Q: What does revM11 give for As2TeO6 (Cmce)?
A: The strong-absorption onset (α = 10 μm⁻¹) is 7.578 eV, the reflectance R at λ = 589 nm is 7.951 %, the real part of the complex refractive index at 589 nm is 1.786, the optical extinction coefficient at a wavelength of 589 nm is 0.000, the real part of the complex refractive index at 193 nm is 1.977 and the optical extinction coefficient at a wavelength of 193 nm is 0.000.

Q: What does DFT (PBEsol) give for orthorhombic tritantalum pentanitride (uniaxially strained by -3% along [100]) (remark: doubtful)?
A: The reciprocal of the direction-averaged inverse hole effective mass is 0.501 m0.

Q: What does DFT (PBEsol) give for Pd3Si4 (C2/m) (+3% biaxial strain in the (100) plane, other dimensions held)?
A: The density of states within about 0.2 eV of the Fermi energy is 0.351 states/eV per atom, the elastic strain energy is 29.30 meV atom⁻¹ and the direction-averaged in-plane stress σ<sub>ip</sub> (positive for tension) is 9.393 GPa.

Q: What does DFT (r2SCAN) give for AuBiLaSb (#25) (uniaxially strained by -1% along [001])?
A: The calculated band-gap energy is 0.0 eV.

Task: estimate the SOGGA result for Ba2LuRuO6 (Fm-3m) (started as P-1) (remark: not the ground state).
Answer: relative energy vs. the Fm-3m polymorph 0.00 meV atom⁻¹

Q: What does mBEEF give for Al<sub>4</sub>Co<sub>3</sub>Cu (#10)?
A: The calculated band-gap energy is 0.0 eV.

Q: What does DFT (PBEsol) give for CSi<sub>2</sub>V<sub>2</sub>Y<sub>2</sub> (#12)?
A: The average volume per atom is 16 Å^3/atom.

Q: What does hybrid DFT (HSE06) give for AuO<sub>2</sub>Sr (#166)?
A: The ΔE<sub>f</sub> is -1.2 eV atom⁻¹.

Task: estimate the DFT (PBEsol) result for Ga<sub>2</sub>Na<sub>2</sub>SeTe<sub>3</sub> (#42) (-1.2% isotropic strain within the (010) plane).
Answer: length of lattice vector a 6.573 Å, unit-cell parameter b 11.44 Å, lattice constant c 11.08 Å, crystal density 5.159 g/cc, mean nearest-neighbour distance 2.728 Å and shortest Ga–neighbor distance in the first coordination shell 2.441 Å

Q: What does PET-OMAD-S (machine-learned potential) give for Cu<sub>12</sub>SnZn<sub>3</sub> (#123)?
A: The ΔE<sub>f</sub> is -0.1 eV atom⁻¹.

Q: What does DFT (r2SCAN) give for AsBi<sub>2</sub>S<sub>6</sub>SbSe<sub>2</sub> (#1)?
A: The calculated band-gap energy is 1.5 eV.

Q: What does DFT (PBEsol) give for BaFeCoP2O8 (R3)?
A: The ΔE<sub>f</sub> is -2.2 eV atom⁻¹.

Q: What does rVV10 give for ScSiTe<sub>3</sub> (#162)?
A: The lowest zone-center optical phonon frequency (negative if imaginary) is 54.11 1/cm.

Task: estimate the r2SCAN+rVV10 result for TaSe<sub>2</sub> (tantalum(IV) selenide) (#166) (+0.8% isotropic strain within the (0001) plane).
Answer: density of states within about 0.2 eV of the Fermi energy 0.559 states/eV per atom and mean Fermi speed 4.861 10⁵ m/s

Q: What does DFT (PBEsol) give for MoTaV (#74) (+1.2% shear, axes [010] and [001])?
A: The density of states within about 0.2 eV of the Fermi energy is 0.471 states/eV per atom, the elastic strain energy is 0.567 meV atom⁻¹ and the shear stress τ is 0.972 GPa.

Task: estimate the DFT (PBEsol) result for CdSe (cadmium(II) selenide) (#217).
Answer: average volume per atom 36 Å^3/atom
In experiments on CdSe (P63mc), the volume is 28.05 Å³/atom (diffraction).